Computed values

Formula & Symmetry & System & Method & Result & experiment \\
\hline
β-strontium disilicide & I4$_{1}$/amd & - & PET-OMat-S (machine-learned potential) & energy of formation -0.4 eV/atom & formation enthalpy -120.9 kJ/mol (298 K, Knudsen effusion mass spectrometry and weight loss) \\
tetragonal Cu$_{3}$TeSe & P4mm & 1 + 1 superlattice & DFT-PBE & energy of formation -0.1 eV/atom & - \\
bismuth triselenide (Bi$_{2}$Se$_{3}$) & - & 2D sheet & DFT-HSE06 & calculated band gap 1.5 eV & - \\
monoclinic TaNb$_{3}$BiAsP$_{2}$ & Pm & 2 + 2 superlattice & PET-OMAD-S (machine-learned potential) & shear modulus (Hill average) 75.13 GPa; Young's modulus (Hill average) 195.1 GPa; Poisson's ratio (Hill average) 0.298; longitudinal speed of sound in a polycrystal 5.254 km/s; transverse speed of sound in a polycrystal 2.817 km/s; elastic Debye temperature 359.7 K & - \\
monoclinic Co$_{2}$AuZn & C2/m & - & SCAN & net moment 0.9 μB/atom & - \\
WS2 & - & sheet, two layers, turned 180°, S over W & PBE+D3(BJ) & electron affinity 3.9 eV & - \\
4H-zinc(II) sulfide & - & - & DFT-PBEsol & volume 19 Å³/atom & volume 19.81 Å³/atom (4-layer polytype, diffraction) \\
PdCoSi2 & Pmc21 & - & PET-OMat-S (machine-learned potential) & energy of formation -0.5 eV/atom & - \\